First-principles data

With r2SCAN, we obtain for K4CdAsP (Cm) a crystallographic density Dx of 2.64 g/cc and an atomization energy per atom of 1.99 eV atom⁻¹.
Calculations on OsNbO4 (Pnc2) with r2SCAN yield a mean atomic volume of 10.9 Å³ per atom.
Calculations on chromium(II) orthosilicate (Cr2SiO4) (I-42m) with r²SCAN+U yield a mean atomic volume of 11.8 Å³ per atom. In experiments on Cr2SiO4 (Fddd), the volume is 10.89 Å³/atom (diffraction).
With r2SCAN, we obtain for MgMoCo (P4/nmm) a mean atomic volume of 15.8 Å³ per atom.
Calculations on Mn4BeSiB4PoO12 (I-4) with r²SCAN+U yield a crystallographic density Dx of 4.34 g/cc.
With HSE06, we obtain for the lithium silver aluminum telluride LiAgAl2Te4 (Pm) a calculated lowest direct bandgap of 1.57 eV.
Calculations on Cr2Se2S (Pna21) with r²SCAN+rVV10 yield a G-modulus of 57 GPa and a modulus of elasticity in tension of 143 GPa.
Calculations on YZr2Te3 (P-6m2) with r²SCAN+rVV10 yield a mean atomic volume of 25.6 Å³ per atom.
Calculations on the calcium ruthenium hydride Ca2RuH6 (Fm-3m) (reaction: release_H2) with the RPA on a reaction (on r²SCAN's orbitals) yield a RPA H2 release energy of 1.87 eV per molecule.
Calculations on Zr5Sc3Si3P5S32Cl2 (P1) with r²SCAN+rVV10 yield a G-modulus of 11 GPa and a modulus of elasticity in tension of 27 GPa.
Calculations on VW (Fd-3m) with r2SCAN yield an enthalpy of formation of -0.08 eV atom⁻¹.
Calculations on the cobalt silver germanide CoAgGe (P21/m) with r2SCAN yield a largest local moment of 1.52 Bohr magnetons, a saturation magnetization of 0.00 T, an abs((N_↑ − N_↓)/(N_↑ + N_↓)) at EF of 0.00 % and a magnetic energy difference ΔE = E_other − EFM (lowest-energy other order) of -34 meV per magnetic atom.
Calculations on Y2O2Te (P-3m1) with r²SCAN+rVV10 yield a magnetization M of 0.00 μ_B/atom.
Calculations on the molybdenum oxide Mo3O8 (P21/c) with r²SCAN+U yield a mean atomic volume of 15.9 Å³ per atom.
With r²SCAN+rVV10, we obtain for the platinum gold zirconium oxide PtAu2ZrO5 (Pnma) a magnetization M of 0.00 μ_B/atom.
With r²SCAN+U, we obtain for the manganese molybdenum fluoride Mn2MoF7 (C2221) a magnetization M of 0.00 μ_B/atom.
With r²SCAN+rVV10, we obtain for the titanium tungsten sulfide TiWS4 (P-3m1) an enthalpy of formation of -1.18 eV atom⁻¹.
Calculations on intermetallic Fe8Rh3Pd (P4/nmm) with r2SCAN yield a crystallographic density Dx of 9.24 g/cc, an energy relative to competing phases of 7 meV per atom, an atomization energy per atom of 4.98 eV atom⁻¹ and a DOS at EF of 0.47 per eV per atom.
With r²SCANh, we obtain for Zn4AsSe2I (I-42m) a magnetization M of 0.00 μ_B/atom.
With r²SCAN+rVV10, we obtain for the copper cadmium tin selenide Cu2Cd2SnSe5 (C2) (nonmagnetic calculation) an enthalpy of formation of -0.49 eV atom⁻¹.
Calculations on the cobalt zinc silicide CoZn2Si (F-43m) with r2SCAN yield a magnetization M of 0.00 μ_B/atom.
Calculations on BiInO3 (P-1) with the RPA on the volume (on r²SCAN's orbitals) yield a V_RPA of 14.57 Å³ per atom. Experiment gives BiInO3 (Pna21) a volume of 13.99 Å³/atom (diffraction).
Calculations on the zirconium rhenium boride ZrRe6B3 (P63mc) with r2SCAN yield a calculated bandgap energy of 0.00 eV.
Calculations on the strontium rhodium nitride SrRhN4 (Fmmm) with r2SCAN yield a mean atomic volume of 14.0 Å³ per atom.